Simulation summary

crystal, symmetry, method, K0 [GPa], observed
Hf3Zr9O4, R32, r²SCAN, 145, -
Rb3Au4, Cmcm, PBEsol, 28, -
BiSnPt2Ba, "P21/m, no. 11", r²SCAN, 85, -
Ga2Te2S, Cc, r2SCAN+rVV10, 30, -
Au3BaSi, "P4/nmm, no. 129", r²SCAN, 79, -
HfNi2Al5, I4/mmm, r2SCAN+rVV10, 137, -
Fe3Li2F8, "P4332, no. 212", r2SCAN+U, 48, -
CuPd7, "Fm-3m, no. 225", r²SCAN, 180, -
Sc4LiO5, "I4/m, no. 87", r²SCAN, 176, -
Ce2NiPtSn2, Pmc21, r²SCAN, 86, -
hexagonal perovskite Ta4Ba5O15, -, r²SCAN, 127, -
Ni4GaGe3, Pmc21, r²SCAN, 150, -
Li3AlH6, R-3, r²SCAN, 37, "bulk modulus = 32 GPa (powder, synchrotron X-ray diffraction in a diamond anvil cell)"
BeCu2SiTe4, "I-4, no. 82", r²SCAN, 59, -
Zr2MnMgO6, "R3, no. 146", r²SCAN, 170, -
CuLuO2, "R-3m, no. 166", r²SCAN, 136, -
Zr4GeN2, Cmcm, r²SCAN, 182, -
MgPt7, Fm-3m, r²SCAN, 242, -
MnGa2, P4/mmm, r²SCAN, 84, -
ErCsO2, "P63/mmc, no. 194", r²SCAN, 91, -
In4Hg2Rb, "Cmmm, no. 65", r2SCAN+rVV10, 34, -
Hf3GeO8, "P-43m, no. 215", r²SCAN, 248, -
Ni37O40, I4/mmm, r2SCAN+U, 199, -
GaSr4Si3, "Pmm2, no. 25", r2SCAN+rVV10, 45, -